DFT results

AlBN2 (P-4m2), +3% biaxial strain in the (001) plane by DFT (LDA) => energy relative to the unstrained cell 21.58 meV/atom, mean in-plane stress, positive in tension 13.89 GPa
AlCuRu (F-43m) by DFT (PBEsol) => calculated band gap 0.00 eV
InAlN2 (P3m1), +0.8% biaxial strain in the (0001) plane by DFT (PBEsol) => volume 13.1 Å³/atom
LiF (Fm-3m), at 10 GPa by PET-OMAD-S (machine-learned potential) (remark: without LO-TO splitting) => highest zone-center phonon frequency 371 cm-1; vs experimental value: LiF (Fm-3m) at ambient pressure: highest zone-centre phonon = 305.2 cm⁻¹
NaCl-type YAs by BLYP => volume 25.9 Å³/atom; vs experimental value: volume = 24.21 Å³/atom (diffraction)
B1 HfC by DFT (PBEsol) (remark: without LO-TO splitting) => highest zone-center phonon frequency 452 cm-1
VNbC (P3m1) by SCAN => volume 12.4 Å³/atom
ScAuSn (P63/mmc), on the lattice of LiAuSn by DFT (r2SCAN) => mean distance to the nearest neighbour 2.821 Å, mean distance from the Sc site to its 14 nearest neighbours 3.099 Å
cubic perovskite BaLiF3, pressurized to 4 GPa by rev-vdW-DF2 => volume 12.2 Å³/atom
Rb (Im-3m) by DFT (r2SCAN) => volume 94.7 Å³/atom; vs experimental value: volume = 88.37 Å³/atom (77 K, diffraction)
Zn2CaAs2 (P-3m1), using the CaZn2P2 cell parameters by DFT (PBE) => mean electron effective mass 0.30 m_e
LiZnP (F-43m), at 3 GPa by DFT (PBEsol) => lattice constant a 5.601 Å, density 3.906 g/cm³, mean distance to the nearest neighbour 2.425 Å, shortest distance from Zn to its first shell of neighbours 2.425 Å, longest distance from Zn to its first shell of neighbours 2.425 Å, change in volume -3.825 %; vs experimental value: LiZnP (F-43m) at ambient pressure: a = 5.751 Å (powder, X-ray diffraction)
zinc blende AlP (F-43m) by DFT (LDA) (remark: without LO-TO splitting) => highest zone-center phonon frequency 439 cm-1; vs experimental value: zone-centre TO phonon = 54.62 meV, or 440.5 cm⁻¹ (zincblende, 300 K)
WRu2Al (Fm-3m) by DFT (PBEsol) => lattice constant a 6.069 Å, density 12.27 g/cm³, mean distance to the nearest neighbour 2.628 Å
ordered LaAs0.75P0.25 (Pm-3m) by DFT (LDA) => transverse speed of sound in a polycrystal 2.699 km/s, elastic Debye temperature 295.8 K
fluorite-type CoSi2 (Fm-3m) by AM05 => density of states within about 0.2 eV of the Fermi level 0.337 states/eV per atom, mean Fermi velocity 7.559 10⁵ m/s, Drude plasma energy (mean over directions) 6.477 eV, resistivity times mean free path, ρλ (mean over directions) 9.188 10⁻¹⁶ Ω m²; vs experimental value: plasma energy = 5.8 eV (optical)